Crystal & Symmetry & Case & Method & Remark & Enthalpy of formation [eV per atom] & experiment \\
\hline
Ag₃NbSe₂Te₂ & Fmm2 & - & PBEsol+D3(BJ) & doubtful: it relaxed to a cell whose proportions differ from the given one's by over 8% & -0.01 & - \\
Co₄Ge₄Pt & I4/mmm & - & DFT-PBEsol & - & 0.05 & - \\
AgCdY & C2/m & - & DFT (r2SCAN) & doubtful: it relaxed to a cell whose proportions differ from the given one's by over 8% & -0.33 & - \\
Cu₂PbSe₂Te & Imm2 & - & DFT (r2SCAN) & - & -0.22 & - \\
Pb2SeS3 & Cmmm & - & hybrid DFT (HSE06) & - & -0.31 & - \\
SrIrRu & Imma & - & DFT-PBEsol & - & 0.08 & - \\
Nb5Mn4Cu & P4/mmm & - & SOGGA & doubtful: it includes the strain energy of another functional's geometry & -0.07 & - \\
Ir₃SrZn₂ & P6/mmm & - & DFT (r2SCAN) & - & -0.31 & - \\
Cs₃FeO₄ & I4/mmm & - & DFT (LDA) & doubtful: it includes the strain energy of another functional's geometry & -1.56 & - \\
NbSe₆Sn₂TaTe₂ & P3m1 & - & r2SCAN+rVV10 & - & -0.54 & - \\
VTaSiC3 & P3m1 & - & DFT (LDA) & doubtful: it includes the strain energy of another functional's geometry & 0.13 & - \\
CaIn2Bi & P4/mmm & - & WC & - & -0.44 & - \\
HfPd₂Se₃Te₃ & P3m1 & - & DFT (r2SCAN) & - & -0.62 & - \\
CoPdSi₄ & R3̄m & - & r2SCAN+rVV10 & doubtful: it includes the strain energy of another functional's geometry & -0.32 & - \\
MoO₁₂Re₃ & Pmmm & - & rSCAN & doubtful: it includes the strain energy of another functional's geometry & -1.80 & - \\
O₆Se₂Zr & P3̄m1 & - & SCAN+rVV10 & doubtful: it includes the strain energy of another functional's geometry & -1.86 & O6Se2Zr (phase not stated): formation enthalpy -1609.5 kJ/mol (298.15 K, HF solution calorimetry) \\
Ag5Cu4 & I4/mmm & - & DFT-PBEsol & - & 0.04 & - \\
ordered Ge₀.₃₇₅Sn₀.₆₂₅ & Fmm2 & - & DFT-PBEsol & - & 0.04 & - \\
Pt₇W & I4/mmm & - & LAK & - & -0.15 & - \\
AlV₃ & P4/mmm & - & hybrid DFT (HSE06) & - & -0.22 & - \\
AgAl₅CuNi & P3m1 & - & DFT (r2SCAN) & - & -0.17 & - \\
FeRhAu & P4/nmm & - & rMS-RPBEl & doubtful: it includes the strain energy of another functional's geometry & 0.00 & - \\
HfO₅W & C2/m & Cm configuration, 86% heteroatomic pairs & LAK & doubtful: it includes the strain energy of another functional's geometry & -3.03 & - \\
Ni2Cu & P2/m & - & MACE-MPA-0 (machine-learned potential) & - & 0.03 & - \\
BaPd₂Zn & Pmmn & - & DFT-PBEsol & - & -0.53 & - \\
Co₆MoTa & P6̄m2 & - & DFT (r2SCAN) & - & 0.03 & - \\
TiNbPt10 & C2/m & - & DFT-PBEsol & - & -0.57 & - \\
CoMnSnZr & F4̄3m & - & BEEF-vdW & - & -0.20 & - \\
Co₁₀NbW & P312 & - & optPBE-vdW & - & 0.03 & - \\
Ba₃O₉Sc₂Zr & P3̄m1 & - & DFT-PBEsol & - & -3.08 & - \\
MgMo₅Se₈ & F4̄3m & - & DFT-PBEsol & - & -0.29 & - \\
Ga₂La & Fd3̄m & - & r2SCAN+rVV10 & - & -0.66 & Ga2La (P6/mmm): formation enthalpy -207.6 kJ/mol (298 K, direct synthesis calorimetry) \\